Simulation summary

Task: estimate the r2SCAN result for VCr2InB4 (Pmmm).
Answer: crystal density 6.775 g/cm3, average nearest-neighbor distance 2.006 angstrom, a 2.939 angstrom, lattice parameter b 2.960 angstrom, lattice constant c 8.816 angstrom and average In-site bond length (2 nearest neighbors) 2.600 angstrom

Task: estimate the WC result for Li2SrO2 (P-3m1).
Answer: harmonic mean of the directional hole effective masses 1.058 m₀

Task: estimate the rev-vdW-DF2 result for MnTe (P4/nmm, No. 129) (keeping the CoTe lattice).
Answer: net spin moment 0.78 Bohr magnetons per atom

Q: What does N12 give for ZnSe (R3m)?
A: The volume is 22.5 A^3/atom.
In the lab, ZnSe (F-43m) shows a volume of 22.55 Å³/atom (diffraction).

Task: estimate the optB88-vdW result for B2 IrAl (Pm-3m).
Answer: volume 13.9 A^3/atom

Q: What does PET-OMat-S (machine-learned potential) give for LaKSeTe (R3m, No. 160)?
A: The stiffness matrix element C44 is 16.07 GPa, the Poisson's ratio (Hill) is 0.252, the polycrystalline longitudinal sound velocity is 3.348 km/s, the polycrystalline transverse sound velocity is 1.929 km/s and the Debye temperature from elastic constants is 192.8 K.

Task: estimate the r2SCAN result for ordered Al₀.₆₂₅Ga₀.₃₇₅N (C222, No. 21) (uniaxial [100] strain of +1.5%) (remark: doubtful).
Answer: harmonic mean of the directional hole effective masses 0.773 m₀

Task: estimate the SevenNet-l3i5 (machine-learned potential) result for Ta₂MoCrN₄ (P6̄m2, No. 187).
Answer: E_form -0.57 eV per atom

Task: estimate the r2SCAN result for PuSi (Fm3̄m, No. 225) (remark: not the ground state).
Answer: volume 24.9 A^3/atom
In the lab, PuSi (Pnma) shows a volume of 21.85 Å³/atom (diffraction).

Q: What does PBEsol give for Co₃CuAl₃ (R3m, No. 160)?
A: The net spin moment is 0.59 Bohr magnetons per atom.

Q: What does vdW-DF-cx give for In₂Si₂O₇ (C2/m, No. 12) (at p = 3 GPa)?
A: The calculated Eg^dir is 2.735 eV.

Task: estimate the GFN1-xTB (tight binding) result for Ga₄BP₅ (I4̄m2, No. 119).
Answer: stiffness matrix element C44 50.58 GPa, Poisson's ratio (Hill) 0.275, Vickers hardness (empirical model) 6.456 GPa, polycrystalline longitudinal sound velocity 6.162 km/s, polycrystalline transverse sound velocity 3.430 km/s and Debye temperature from elastic constants 416.8 K